Simulation summary

r²SCAN+rVV10 predicts that BiAuSe2 [R-3m] has a V/N of 23.9 Å^3/atom.

DFT-HSE06 gives cubic perovskite KMnF3 [Pm-3m] a magnetic moment of 0.00 Bohr magnetons per atom.

DFT-PBE predicts that half-Heusler TaPtGa has a ρ of 13.30 g/cm³ and a cohesive energy E_c of 6.01 eV/atom.

r²SCAN+rVV10 gives Si2O3Cl2 [P321] a computed smallest direct bandgap minus fundamental bandgap of an isolated layer of 0.00 eV, a single-layer E_vac − E_VBM (E_vac − E_F for a metal) of 8.48 eV, a vacuum level difference across the freestanding monolayer of 0.00 eV, a computed ΔE_g (free-standing 1L − bulk) of 0.45 eV and a net magnetic moment per unit area of a freestanding monolayer of 0 μB per nm².

DFT-r2SCAN gives PtCu [Pm-3m] a magnetic moment of 0.00 Bohr magnetons per atom.

RPBE against the same mixture predicts that Pd3PbBiS2 [R-3m] (compare: mixture) has a ΔE_RPBE vs. competing-phase mixture of 20 meV per atom.

DFT-r2SCAN predicts that Sc2TcO5 [P1] has a magnetic moment of 0.00 Bohr magnetons per atom.

r²SCAN+U gives manganese tetrafluoride (MnF4) [I-42m] a ρ of 3.38 g/cm³ and a signed distance to the hull of all other phases (positive above) of 20 meV per atom.

r²SCAN+U gives KFe2Cr2O7 [P312] a formation energy per atom of -1.98 eV/atom.

r²SCANh gives Cs2NbOCl4F [I4mm] a formation energy per atom of -2.35 eV/atom.

PBE with spin-orbit coupling, self-consistent predicts that Co2RhPt [P4/mmm] has a magnetic anisotropy constant K (PBE, self-consistent) of 8.31 MJ/m³ and a MAE per magnetic atom (PBE, self-consistent) of 0.902 meV.

DFT-r2SCAN predicts that Na3Sn2NbN4 [P63/mmc] has a V/N of 15.0 Å^3/atom.

DFT-r2SCAN predicts that HfGeSe [P4/nmm] has an elastic shear modulus of 78 GPa and a Young's modulus of 191 GPa.

DFT-r2SCAN predicts that ReBe2 [Fd-3m] has a formation energy per atom of -0.40 eV/atom.

DFT-r2SCAN predicts that LiBe6H13 [C2/c] has a magnetic moment of 0.00 Bohr magnetons per atom.

DFT-PBE predicts that SiC [R3m] has a formation energy per atom of -0.13 eV/atom. Experimentally, SiC (3C, F-43m) has a formation enthalpy of -62.7 kJ/mol (298 K).

DFT-PBEsol gives Cr3GaH [Pm-3m] a largest local moment of 1.10 μ_B, a spontaneous magnetization of 0.15 T, a modulus of the electron spin polarization P(E_F) of 24 % and an energy of the lowest non-ferromagnetic order relative to the ferromagnetic state of -35 meV per magnetic atom.

DFT-r2SCAN predicts that Lu6Ta3N7 [R-3m] (no spin) has a formation energy per atom of -1.65 eV/atom.

DFT-r2SCAN predicts that cesium aluminate (CsAlO2) [Cmce] has a magnetic moment of 0.00 Bohr magnetons per atom.

r²SCAN linear response gives LaAc3Fe4O12 [C2/m] a linear-response magnon bandwidth W of 110 meV, a θ_CW (linear response) of -871 K and a magnon velocity v_m calculated by the linear-response method of 39.2 km/s.

DFT-r2SCAN gives CaNi2Al5 [Immm] a V/N of 16.6 Å^3/atom.

DFT-r2SCAN predicts that NaBiMgIrO6 [P21] has a computed smallest valence-to-conduction band separation at the same k-point of 0.78 eV.

a learned potential, which relaxed it where DFT didn't predicts that Ca6PdPb [Immm] has a volume V from ML-potential-only geometry optimization of 33.11 Å^3/atom, a MLFF formation energy at the MLFF-optimized geometry of -0.383 eV/atom and an energy above hull (E_hull) from relaxation with only a machine learning interatomic potential of 59 meV per atom.

r²SCAN+rVV10 gives SrMn2As2 [P-3m1] a V/N of 22.9 Å^3/atom.

DFT-PBE gives cesium silver bismuth chloride double perovskite a formation energy per atom of -1.39 eV/atom.

PBEsol, harmonic gives Ba2LaBiO6 [Fm-3m] a softest optical mode frequency at q = 0 in GGA-PBEsol (negative if unstable) of -149 cm⁻¹, a PBEsol maximum zone-center phonon frequency without the nonanalytic term of 686 cm⁻¹, a lowest cell-doubling zone-boundary phonon frequency from PBEsol (imaginary frequencies given as negative) of -133 cm⁻¹, a GGA-PBEsol frequency of the leading phonon instability (negative, 0 if absent) of -149 cm⁻¹, an upper edge of the PBEsol phonon spectrum of 691 cm⁻¹ and an octahedral rotation mode frequency in PBEsol (negative values denote imaginary frequencies) of -149 cm⁻¹.

DFT-r2SCAN predicts that ScP2 [Pnma] has a ρ of 3.61 g/cm³, a signed distance to the hull of all other phases (positive above) of 159 meV per atom, a cohesive energy E_c of 4.57 eV/atom and a density of states at the Fermi level of 0.45 per eV per atom.

DFT-PBE predicts that LiBe2AlS4 [Pc] has a formation energy per atom of -1.15 eV/atom.

DFT-r2SCAN predicts that ScCrH4 [P4/mmm] has a magnetic moment of 0.50 Bohr magnetons per atom.

DFT-r2SCAN predicts that CsRbO [Pnma] has a V/N of 31.8 Å^3/atom.

r²SCAN+rVV10 predicts that anti-CdCl2-type cesium monoxide has a V/N of 31.9 Å^3/atom. When it is measured, the volume is 33.10 Å³/atom (diffraction).

DFT-PBE predicts that Ca2MnAs2 [Ibam] has a V/N of 23.9 Å^3/atom.